Simulation summary

PBEsol run on GaIn₃N₇Sc₃ (R3m, no. 160), +0.75% (0001) biaxial strain finished: lattice constant a = 3.224 Å, cell length c = 54.43 Å, theoretical density = 6.581 g cm⁻³, mean NN distance = 2.250 Å, shortest Ga nearest-neighbour distance = 2.190 Å, distance from gallium to the furthest atom in its first coordination sphere = 2.194 Å
PBEsol run on CoGeMn (P6₃/mmc, no. 194), -1% (0001) biaxial strain finished: lattice constant a = 3.982 Å, cell length c = 5.048 Å, theoretical density = 8.934 g cm⁻³, mean NN distance = 2.374 Å, shortest Co nearest-neighbour distance = 2.299 Å, distance from cobalt to the furthest atom in its first coordination sphere = 2.623 Å [observed: unstrained CoGeMn (P63/mmc): a = 4.067, c = 5.284 Å (neutron diffraction)]
PBEsol run on ordered Hf₀.₅Zr₀.₅O₂ (Cmmm, no. 65), +3% uniaxial strain parallel to [100] finished: lattice constant a = 7.032 Å, unit-cell parameter b = 6.855 Å, cell length c = 3.190 Å, theoretical density = 7.208 g cm⁻³, mean NN distance = 2.091 Å, shortest Hf nearest-neighbour distance = 2.072 Å
PBEsol run on K2NiO2 (I4/mmm), -1% biaxial strain in the (001) plane finished: lattice constant a = 3.879 Å, cell length c = 12.70 Å, theoretical density = 2.936 g cm⁻³, mean NN distance = 2.099 Å, shortest O nearest-neighbour distance = 1.685 Å, distance from oxygen to the furthest atom in its first coordination sphere = 1.685 Å [observed: unstrained K2NiO2 (I4/mmm): a = 3.953, c = 12.838 Å (diffraction)]
PBEsol run on Mg₆SeTe₇Zn₂ (Imm2, no. 44), -1.5% (001) biaxial strain finished: lattice constant a = 8.276 Å, unit-cell parameter b = 11.17 Å, cell length c = 8.524 Å, theoretical density = 5.261 g cm⁻³, mean NN distance = 2.657 Å, shortest Mg nearest-neighbour distance = 2.583 Å
PBE run on C₂Hf₃N₂Nb (Cm, no. 8), -4.5% uniaxial strain parallel to [001] finished: lattice constant a = 10.81 Å, unit-cell parameter b = 3.253 Å, cell length c = 5.327 Å, theoretical density = 12.20 g cm⁻³, mean NN distance = 2.216 Å, shortest Nb nearest-neighbour distance = 2.170 Å
PBE run on Al₂BGaN₄ (P3m1, no. 156) finished: lattice constant a = 3.032 Å, cell length c = 9.838 Å, theoretical density = 4.040 g cm⁻³, mean NN distance = 1.782 Å
PBEsol run on AgNb (P4/mmm, no. 123), +3% (001) biaxial strain finished: lattice constant a = 2.825 Å, cell length c = 4.288 Å, theoretical density = 9.746 g cm⁻³, mean NN distance = 2.825 Å, shortest Ag nearest-neighbour distance = 2.825 Å, distance from silver to the furthest atom in its first coordination sphere = 2.930 Å
PBE run on NbCrCN (P3m1), +1% biaxial strain in the (11-20) plane finished: lattice constant a = 2.872 Å, cell length c = 5.579 Å, theoretical density = 7.180 g cm⁻³, mean NN distance = 2.108 Å, shortest Cr nearest-neighbour distance = 2.059 Å, distance from chromium to the furthest atom in its first coordination sphere = 2.100 Å
PBEsol run on Fe₄LaSb₁₂ (Im3̄, no. 204), +2.25% (111) biaxial strain finished: lattice constant a = 9.145 Å, theoretical density = 7.926 g cm⁻³, mean NN distance = 2.581 Å, shortest Fe nearest-neighbour distance = 2.525 Å, distance from iron to the furthest atom in its first coordination sphere = 2.551 Å, lattice strain Δd/d0 of the (111) planes = -1.735 % [observed: unstrained Fe4LaSb12 (Im-3): a = 9.148 Å (polycrystal, powder X-ray diffraction)]
PBE run on YScO3 (P2/m) finished: lattice constant a = 5.802 Å, unit-cell parameter b = 3.587 Å, cell length c = 6.067 Å, theoretical density = 4.785 g cm⁻³, mean NN distance = 2.150 Å, cell angle beta (conventional cell) = 91.57 ° [observed: YScO3 (perovskite, Pnma): density = 4.931 g/cm³ (from unit-cell volume)]
PBE run on LiInOTe (Pmm2), -1.5% biaxial strain in the (001) plane finished: lattice constant a = 3.701 Å, unit-cell parameter b = 4.076 Å, cell length c = 5.823 Å, theoretical density = 5.015 g cm⁻³, mean NN distance = 2.311 Å, lattice strain Δd/d0 of the (001) planes = 2.663 %